Computed values

Crystal; Space group; System; Theory; Remark; Result; experiment
YRuZn2; I4/mmm, no. 139; -; optB88-vdW; -; formation energy from the elements -0.3 eV atom⁻¹; -
Y4Ti4Pb3Ge; I4mm, no. 107; -; DFT (PBEsol); -; lowest zone-centre optic mode frequency (negative when imaginary) 64.82 cm-1; -
InNbCu4; F-43m, no. 216; -; WC; -; total magnetic moment per atom 0.3 μB/atom; -
CaAl2B2O7; R32, no. 155; -; DFT (PBEsol); -; volume 13 Å³/atom; -
VRh; P4/mmm, no. 123; -; DFT (PBEsol); -; "electronic DOS in a window of about ±0.2 eV centered on the Fermi energy 1.075 states/eV per atom; average Fermi velocity 4.447 10⁵ m/s"; -
Al2SbBi; P-4m2, no. 115; -; DFT-LDA; -; volume 30 Å³/atom; -
CdI2-type tin diselenide; -; -; rVV10; -; "isotropic average of the lattice thermal conductivity tensor at 300 K 3.808 W/mK; lattice thermal conductivity perpendicular to the c axis at 300 K 5.121 W/mK; directionally averaged lattice thermal conductivity at 300 K without isotope scattering 3.858 W/mK"; thermal conductivity 6.9 W/(m K) (single crystal, in the basal plane, 300 K, laser flash)
MgCd2Te3; P3m1, no. 156; -; r2SCAN meta-GGA; -; "length of lattice vector a 4.619 Å; cell length c 11.29 Å; density 5.032 g/cm³; mean nearest-neighbour (NN) spacing 2.819 Å"; -
CaTlO6I; P312, no. 149; -; r2SCAN meta-GGA; -; "lowest zone-centre optic mode frequency (negative when imaginary) 49.14 cm-1; ε∞ (isotropic average) 3.679; polarization-averaged long-wavelength refractive index 1.918"; -
YGaCO; R-3m, no. 166; -; r2SCAN meta-GGA; -; volume 14 Å³/atom; -
Na2RbPS4; I-42m, no. 121; -; DD-RSH-CAM; -; calculated band gap 5.1 eV; -
Al2Cu; C2/m; -; r2SCAN+SOC; -; volume 14 Å³/atom; Al2Cu (I4/mcm): volume 14.96 Å³/atom (diffraction)
IrRhZnSn; F-43m, no. 216; -; r2SCAN meta-GGA; -; formation energy from the elements -0.3 eV atom⁻¹; -
PtSnS; Pca21, no. 29; -; r2SCAN meta-GGA; without LO-TO splitting; highest optical phonon frequency at Γ 330 cm-1; -
Sr2IrH5; I4mm, no. 107; uniaxial [001] strain of +2.4%; DFT-LDA; -; calculated band gap 0.6 eV; -
Ga2Al2NSb3; Cm, no. 8; -; r2SCAN meta-GGA; -; electronic DOS in a window of about ±0.2 eV centered on the Fermi energy 0.111 states/eV per atom; -
ordered Hf0.5Zr0.5TiP; I4mm, no. 107; -; optB88-vdW; -; electronic DOS in a window of about ±0.2 eV centered on the Fermi energy 0.503 states/eV per atom; -
V3Co6Zn2Ga; Immm; -; r2SCAN meta-GGA; -; volume 12 Å³/atom; -
titanium(IV) phosphide (Ti3P4); Pnma, no. 62; -; DFT (PBEsol); -; lowest zone-centre optic mode frequency (negative when imaginary) 47.43 cm-1; -
LaYGaAl; Amm2; -; DFT-LDA; -; "electronic DOS in a window of about ±0.2 eV centered on the Fermi energy 0.887 states/eV per atom; average Fermi velocity 2.350 10⁵ m/s"; -
ordered Cd0.25Hg0.5Zn0.25Te0.25S0.75; Amm2, no. 38; -; vdW-DF3-opt2; doubtful: it includes the strain energy of another functional's geometry; energy of mixing ΔE_mix (reference states: CdHg2ZnTe4 and CdHg2ZnS4, both in space group Amm2) 7.529 meV per atom; -
Zr2Si; I4/mcm; -0.8% biaxial strain in the (001) plane; r2SCAN meta-GGA; -; calculated band gap 0.0 eV; unstrained Zr2Si (tetragonal, I4/mcm): band gap 0 eV (metallic, no gap)
In3PAsN; Imm2, no. 44; -; DFT (PBEsol); without LO-TO splitting; highest optical phonon frequency at Γ 398 cm-1; -
CaZr2TeO8; Cmmm; +3% biaxial strain in the (001) plane, other dimensions held; HSE06 hybrid DFT; without LO-TO splitting; highest optical phonon frequency at Γ 739 cm-1; -
Be3Zn2O5; R3m, no. 160; -; vdW-DF2; doubtful: it includes the strain energy of another functional's geometry; formation energy from the elements -2.4 eV atom⁻¹; -
FeCo2Ga3; P4/mmm, no. 123; -; DFT (PBEsol); -; total magnetic moment per atom 0.0 μB/atom; -
ordered Mg0.4Cd0.6Te; I-4m2, no. 119; uniaxial [100] strain of +2.4%; r2SCAN meta-GGA; -; "E_strain 2.356 meV per atom; uniaxial stress (+ tensile, − compressive) 0.902 GPa"; -
SrTiP2O8; P-3, no. 147; -; SevenNet-l3i5 (machine-learned potential); -; bulk elastic modulus 41 GPa; -
NaLiH4O2BrI; Pm; at 2 GPa; r2SCAN+D3(BJ); without LO-TO splitting; highest optical phonon frequency at Γ 3537 cm-1; -
Cd6Se5Te; P3m1, no. 156; -; PET-MAD-S 1.6 (machine-learned potential); -; "isotropic average of the lattice thermal conductivity tensor at 300 K 3.946 W/mK; lattice thermal conductivity perpendicular to the c axis at 300 K 3.876 W/mK; c-axis component of the lattice thermal conductivity tensor at 300 K 4.084 W/mK; directionally averaged lattice thermal conductivity at 300 K without isotope scattering 4.020 W/mK"; -
Mg6NbV2Pb3; C2/m; -; r2SCAN meta-GGA; -; volume 21 Å³/atom; -
ordered In0.5Ga0.5S0.5Se0.5; R3m, no. 160; -3% equibiaxial strain in (0001); HSEsol; -; calculated smallest valence-to-conduction band gap at the same k-point 1.929 eV; -